Computed values

BiSn2Ni6Sb [No. 25] by SevenNet-l3i5 (machine-learned potential) => E_f -0.1 eV per atom
InLiCs2Cl6 [No. 166] by vdW-DF => V/N 31 Å3/atom; vs experimental value: volume 28.02 Å³/atom (diffraction)